{"formula": "Al2CTe", "sg": "P-4m2, no. 115", "xc": "DFT (PBEsol)", "mean atomic volume [Å³ per atom]": 18.6}
{"formula": "Ba4O3", "sg": "P-43m, no. 215", "xc": "AM05", "formation energy from the elements [eV atom⁻¹]": -2.23}
{"formula": "In2AlP3", "sg": "P-3m1, no. 164", "case": "under biaxial strain of -3% in the (0001) plane, other dimensions fixed", "xc": "DFT (r2SCAN)", "mean nearest-neighbour (NN) spacing [Å]": 2.590, "minimum distance from Al to its nearest neighbors [Å]": 2.513, "largest Al–ligand distance in the first coordination shell [Å]": 2.513}
{"formula": "LuCuSi", "sg": "P6_3mc, no. 186", "case": "+3% isotropic strain within the (0001) plane", "xc": "DFT (r2SCAN)", "mean atomic volume [Å³ per atom]": 17.5, "experimental value": "unstrained LuCuSi (P63/mmc): volume 17.33 Å³/atom (diffraction)"}
{"formula": "ordered CdS0.25Se0.5Te0.25", "sg": "Amm2, no. 38", "xc": "BEEF-vdW", "formation energy from the elements [eV atom⁻¹]": -0.57}
{"formula": "PbSi7C8", "sg": "R3m, no. 160", "xc": "DFT (PBEsol)", "formation energy from the elements [eV atom⁻¹]": 0.06}
{"formula": "ordered Cd0.5Mg0.5S0.25Se0.75", "sg": "Amm2, no. 38", "xc": "DFT (PBEsol)", "compression modulus [GPa]": 52}
{"formula": "ZnMoO4", "sg": "I4_1/a, no. 88", "xc": "DFT (PBEsol)", "static dielectric constant κ": 24.0, "experimental value": "ZnMoO4 (P-1): static permittivity 8.67 (ceramic, microwave frequency)"}